DFT results

DFT (LDA) run on orthorhombic HfTi4N5 in Immm, +1% uniaxial strain along [010] finished: calculated band gap Eg = 0.00 eV
hybrid DFT (HSE06) run on orthorhombic Ga2TeSe in Ima2, -1.5% biaxial strain in the (001) plane finished: calculated band gap Eg = 0.50 eV [experiment: GaTe0.5Se0.5 (alloy, monoclinic, C2/m): band gap 1.8 eV (nanostructure, photoluminescence)]
HSE03 run on monoclinic Sn3Pb3S2Te4 in Pm finished: calculated band gap Eg = 0.23 eV
rev-vdW-DF2 run on trigonal ZrMo2Se8 in P-3m1 finished: calculated band gap Eg = 0.19 eV
M08-SO run on rhombohedral CaSnO3 (calcium metastannate) in R-3, +1.5% shear strain between [1-100] and [11-20] finished: calculated band gap Eg = 7.42 eV [experiment: unstrained CaSnO3 (R-3): band gap 4.4 eV (powder, optical absorption)]
DFT (LDA) run on Pb3Sb2O8 in C2/m, +3% biaxial strain in the (001) plane finished: calculated band gap Eg = 1.71 eV
HISS run on cubic V6SnGe in Pm-3 finished: calculated band gap Eg = 0.00 eV
HSE12s+SOC run on cubic CaIn in Pm-3m finished: calculated band gap Eg = 0.00 eV
DFT-PBEsol run on rhombohedral CdSe (cadmium(II) selenide) in R3m finished: calculated band gap Eg = 0.50 eV [experiment: CdSe (P63mc): band gap 1.7 eV (300 K)]
HSE03 run on trigonal RuCo2NiGe2 in P3m1, on the lattice of RuCo2NiSi2 finished: calculated band gap Eg = 0.00 eV
DFT (r2SCAN) run on layered perovskite Sr2MoO4 in I4/mmm finished: calculated band gap Eg = 0.00 eV [experiment: band gap 0 eV (a metal, no gap)]
DFT (LDA) run on RuIrCuZn in F-43m, on the lattice of FeIrCuZn finished: calculated band gap Eg = 0.00 eV
hybrid DFT (HSE06) run on orthorhombic BaMgS2 in Pmmn finished: calculated band gap Eg = 3.25 eV
CAM-B3LYP run on tetragonal Hf2Ni2GaBi in P-4m2 finished: calculated band gap Eg = 2.42 eV
evGW@r2SCAN run on orthorhombic Ga2In2P3As in Cmm2, P1 order finished: calculated band gap Eg = 1.60 eV
PBE0 run on rhombohedral Hf4Te3SeH4I4 in R3m finished: calculated band gap Eg = 2.78 eV
DFT-PBEsol run on tetragonal Y2Pt4ZnIn3 in P-4m2 finished: calculated band gap Eg = 0.00 eV
hybrid DFT (HSE06) run on cubic Ra2LaOsO6 in Fm-3m, +1% biaxial strain in the (001) plane finished: calculated band gap Eg = 1.88 eV
DFT (r2SCAN) run on Ga3InAlN5 in R3m finished: calculated band gap Eg = 1.61 eV
vdW-DF3-opt2 run on monoclinic Sr2CaHf3O9 in Pm finished: calculated band gap Eg = 4.35 eV
HSE03 run on Nb3Ga2 in P4/mbm, on the lattice of Hf3Ga2 finished: calculated band gap Eg = 0.00 eV
r2SCANh run on monoclinic Sb2O3 (antimony sesquioxide) in C2/m finished: calculated band gap Eg = 2.07 eV [experiment: Sb2O3 (phase not stated): band gap 4.2 eV]
DFT-PBEsol run on tetragonal Ba2InBi5 in I4mm, -2.4% uniaxial strain along [110] finished: calculated band gap Eg = 0.00 eV
r2SCAN+D4 run on rhombohedral BiAlO3 in R3c, +0.5% biaxial strain in the (11-20) plane finished: calculated band gap Eg = 3.49 eV
DFT (LDA) run on rhombohedral Zn2STe in R3m finished: calculated band gap Eg = 0.17 eV [experiment: ZnS0.5Te0.5 (alloy): band gap 2.36 eV]
PBEsol+DMFT run on tetragonal Pt4NiCu5 in P4/mmm, +1% biaxial strain in the (001) plane finished: calculated band gap Eg = 0.00 eV
DFT (r2SCAN) run on Ba2Zn7Sn in P-4m2 finished: calculated band gap Eg = 0.00 eV
rSCAN run on trigonal TaRu2P2 in P-3m1, on the lattice of TaNi2P2 finished: calculated band gap Eg = 0.00 eV
HSEsol run on triclinic C7H8O2Te in P-1, -1.5% uniaxial strain along [010] finished: calculated band gap Eg = 2.92 eV
DFT-PBEsol run on tetragonal Fe2B (iron hemiboride) in I4/mcm, +1.2% biaxial strain in the (001) plane finished: calculated band gap Eg = 0.00 eV [experiment: unstrained Fe2B (I4/mcm): band gap 0 eV (a metal, no gap)]
rev-vdW-DF2 run on orthorhombic LiCdCl3 in Cmc21, on the lattice of LiZnCl3 finished: calculated band gap Eg = 3.20 eV
PBEsol+DMFT run on cubic Cs2TlCrF6 in Fm-3m finished: calculated band gap Eg = 4.58 eV